Simulation summary

r2SCAN meta-GGA run on monoclinic Al₇Cu₆Co (No. 10), biaxial ε∥ = +1.5%, (001) plane finished: volume = 12.8 Å³/atom
r2SCAN meta-GGA run on monoclinic GaScY₆N₈ (No. 10), biaxial ε∥ = +1.5%, (001) plane finished: volume = 14.0 Å³/atom
DFT (PBEsol) run on monoclinic Ni₆Pd₂Co (No. 12) finished: volume = 11.4 Å³/atom
SCAN run on cubic perovskite NbBaO₃ (No. 221), at 6 GPa finished: volume = 13.6 Å³/atom; vs observed: NbBaO3 (Pm-3m) at ambient pressure: volume = 13.18 Å³/atom (diffraction)
PET-OMat-S (machine-learned potential) run on CoFe (Pmma) (remark: not the ground state) finished: volume = 10.1 Å³/atom; vs observed: CoFe (Pm-3m): volume = 11.66 Å³/atom (diffraction)
r2SCAN meta-GGA run on tetragonal Cu₄Ge (No. 125) finished: volume = 13.4 Å³/atom
MACE-MPA-0 (machine-learned potential) run on rhombohedral Zn₂Pb₂SSe₃ (No. 160) finished: volume = 29.3 Å³/atom
r2SCAN meta-GGA run on monoclinic SrLi₂GeS₃Se (No. 8) finished: volume = 21.8 Å³/atom
SevenNet-0 (machine-learned potential) run on orthorhombic SnCuNi₂ (No. 38) finished: volume = 13.3 Å³/atom; vs observed: SnCuNi2 (Fm-3m): volume = 13.05 Å³/atom (diffraction)
DFT-LDA run on trigonal MoTiSi₂C₄ (No. 156) finished: volume = 11.5 Å³/atom
DFT (PBEsol) run on triclinic Ga₂MgSSe₃ (No. 1) finished: volume = 24.3 Å³/atom
DFT (PBEsol) run on cubic HfSi₃C₄ (No. 215), ordering with Imm2 symmetry, 50% of pairs unlike finished: volume = 11.6 Å³/atom
rev-vdW-DF2 run on monoclinic CrW₃O₁₂ (No. 8) finished: volume = 13.7 Å³/atom
r2SCAN meta-GGA run on tetragonal RuW₂Ta₂ (No. 139) finished: volume = 16.2 Å³/atom
MACE-MPA-0 (machine-learned potential) run on rhombohedral MnLa₂CaO₆ (No. 148) finished: volume = 13.4 Å³/atom
r2SCAN meta-GGA run on tetragonal Hg₄CoY₅ (No. 123) finished: volume = 24.3 Å³/atom